{"compound": "Cu₂CdSnO₄", "space_group": "P-3m1", "system": "(0001) in-plane biaxial strain of -0.75%", "method": "PBEsol", "cell volume per atom [A^3/atom]": 14.3}
{"compound": "CuGaI₄", "space_group": "I-4", "system": "(001) in-plane biaxial strain of +1.5%", "method": "PBE", "cell volume per atom [A^3/atom]": 42.7, "experiment": "unstrained CuGaI4 (I-4): volume 35.91 Å³/atom (diffraction)"}